With MACE-MPA-0 (machine-learned potential), we obtain for Hf3Zr5N8 (P3m1) an elastic stiffness c44 of 120.8 GPa, a Poisson's ratio from the Hill-averaged bulk and shear moduli of 0.252, a longitudinal sound speed in the polycrystalline material of 6.793 km s⁻¹, a S-wave velocity of the polycrystalline material of 3.913 km s⁻¹ and a Debye temperature from elastic constants of 564.5 K. Experimentally, unstrained BiSbSe2Te (alloy, R-3m) has a band gap of 0.26 eV (5 K, onset of infrared transmittance). Calculations on rhombohedral BiSbSe2Te (R3m) (+1.5% biaxial strain in the (0001) plane) with GW (G0W0 from PBE) yield a theoretical band-gap energy of 0.53 eV. With PBE, we obtain for tetragonal ReMoO6 (P4mm) a cell volume per atom of 13.7 Å^3/atom. Calculations on hexagonal Mn5Si3 (P6_3/mcm) (+1.5% biaxial strain in the (0001) plane) with PET-OMat-S (machine-learned potential) yield a strain energy per atom of 4.917 meV per atom and a mean biaxial stress (tension positive) of 4.188 GPa. With PET-OMat-S (machine-learned potential), we obtain for cubic Ta2MoLi (Fm-3m) a cell volume per atom of 16.4 Å^3/atom. Calculations on BAlAsSb (P3m1) with PET-MAD-S 1.6 (machine-learned potential) yield a formation energy per atom of -0.04 eV atom⁻¹. Calculations on cubic magnesium plumbide (Fm-3m) (-0.75% biaxial strain in the (001) plane) with LDA yield a theoretical band-gap energy of 0.00 eV. Calculations on Li4MnCo3O8 (R-3m) with LDA (remark: doubtful) yield a near-Fermi-level density of states (DOS, window half-width ≈ 0.4 eV) of 0.313 states/eV per atom and a near-EF spin polarization of -55.17 %. With PBEsol, we obtain for NaLiFe2F6 (Amm2) (+1% uniaxial strain along [100], other dimensions held) a mean NN distance of 2.076 angstrom, a shortest F–X distance (X in the first shell) of 2.031 angstrom and a maximum first-shell F–neighbour separation r_max of 2.267 angstrom. With vdW-DF-cx, we obtain for Nb2CN (Imma) a near-Fermi-level density of states (DOS, window half-width ≈ 0.4 eV) of 0.367 states/eV per atom. Experimentally, CsPbBr3 (Pnma) has a volume of 39.66 Å³/atom (293 K, diffraction). Calculations on orthorhombic cesium lead bromide (Pnma) with PET-OMAD-S+D3(BJ) (machine-learned potential) yield a cell volume per atom of 34.3 Å^3/atom. With r²SCAN0, we obtain for tetragonal Sc2AlN3 (I4/mmm) (+1% uniaxial strain along [110]) a theoretical band-gap energy of 2.39 eV. Calculations on In3Cu5O4 (Cm) (at 5 GPa) with r2SCAN yield a lattice constant a of 5.800 angstrom, a cell length b of 6.038 angstrom, a c of 10.22 angstrom, a density ρ of 6.738 g/cm³, a mean NN distance of 1.903 angstrom and a shortest Cu–X distance (X in the first shell) of 1.781 angstrom. Calculations on PtPdNi2Si4 (Pm) (+1.5% uniaxial strain along [010], other dimensions held) with PBE yield a mean NN distance of 2.372 angstrom, a shortest Pd–X distance (X in the first shell) of 2.364 angstrom and a maximum first-shell Pd–neighbour separation r_max of 2.843 angstrom. Calculations on Si3CGe2 (Cm) with WC yield a near-Fermi-level density of states (DOS, window half-width ≈ 0.4 eV) of 0.142 states/eV per atom. With Stillinger-Weber (force field), we obtain for Zn2SeTe (P3m1) an elastic stiffness c44 of 28.30 GPa, a Poisson's ratio from the Hill-averaged bulk and shear moduli of 0.316, a longitudinal sound speed in the polycrystalline material of 4.720 km s⁻¹, a S-wave velocity of the polycrystalline material of 2.447 km s⁻¹ and a Debye temperature from elastic constants of 276.5 K. Calculations on rhombohedral ScBi2FeO6 (R3) (+0.75% biaxial strain in the (0001) plane) with PBEsol (remark: not the ground state) yield a cell volume per atom of 13.0 Å^3/atom. With PBE, we obtain for tetragonal Sn2NS (P4/mmm) a density ρ of 5.981 g/cm³, a mean NN distance of 2.698 angstrom, a lattice constant a of 3.816 angstrom, a c of 5.404 angstrom and an average nearest-neighbor distance at the 6-coordinate Sn site of 2.700 angstrom. Calculations on Zr2Fe3Ga (P63/mmc) (+2.4% biaxial strain in the (10-10) plane, other dimensions held) with PBEsol yield a near-Fermi-level density of states (DOS, window half-width ≈ 0.4 eV) of 0.744 states/eV per atom, a near-EF spin polarization of -0.64 %, a highest spin magnetic moment among all atomic sites of 1.636 μ_B, a strain energy per atom of 18.98 meV per atom and a mean biaxial stress (tension positive) of 8.412 GPa. With PBE, we obtain for SnSiO4 (Cmmm) an electron effective mass of 0.27 m_e. Calculations on CsCl-type indium bismuthide with PBEsol yield a near-Fermi-level density of states (DOS, window half-width ≈ 0.2 eV) of 0.587 states/eV per atom, an avg. Fermi velocity vF of 11.64 10⁵ m/s and an energy difference ΔE with respect to the P4/nmm phase of 55.31 meV per atom. Calculations on monoclinic HfTiIr2Si4 (Pm) (at 1.5 GPa) with r2SCAN yield a cell volume per atom of 14.6 Å^3/atom. With r2SCAN, we obtain for δ-MgB2H8 (+1% biaxial strain in the (100) plane) an electron effective mass of 0.61 m_e. With PBEsol, we obtain for tetragonal HfNbNi2 (P4/mmm) (at 3 GPa) a change in cell volume of -1.571 %. With PBE, we obtain for orthorhombic Ca2Ni4Ag3 (Cmcm) a net magnetization of 0.08 μB per atom. Calculations on rhombohedral InGaPAs (R3m) (-2.4% biaxial strain in the (0001) plane) with LDA yield a strain energy per atom of 13.12 meV per atom and a mean biaxial stress (tension positive) of -3.777 GPa. With PET-OMAD-S (machine-learned potential), we obtain for orthorhombic HfNbTi2Si4 (Pmmm) a bulk modulus B0 of 138 GPa. With LDA, we obtain for rhombohedral TaNbCSi (R3m) a formation energy per atom of -0.49 eV atom⁻¹. Experiment gives Mg2Sn (Fm-3m) a Debye temperature of 240 K (300 K). With AM05, we obtain for antifluorite Mg2Sn (Fm-3m) a longitudinal sound speed in the polycrystalline material of 4.682 km s⁻¹, a S-wave velocity of the polycrystalline material of 2.729 km s⁻¹ and a Debye temperature from elastic constants of 304.8 K. Calculations on tetragonal PZT 50/50 (P4/mmm) with PBE (remark: without LO-TO splitting) yield a highest Γ-point phonon frequency of 708 cm⁻¹. With PET-OMAD-S (machine-learned potential), we obtain for tetragonal HfTaC2 (P4/mmm) (at 5 GPa) a lowest ω_opt(Γ) (< 0 if imaginary) of 156.2 cm⁻¹. In the lab, SrFeO2 (P4/mmm) shows a = 3.991, c = 3.475 Å (295 K, synchrotron powder X-ray diffraction). Calculations on infinite-layer SrFeO2 (P4/mmm) with PBE yield a density ρ of 5.383 g/cm³, a mean NN distance of 2.126 angstrom, a lattice constant a of 3.911 angstrom, a c of 3.539 angstrom and an average nearest-neighbor distance at the 8-coordinate Sr site of 2.637 angstrom.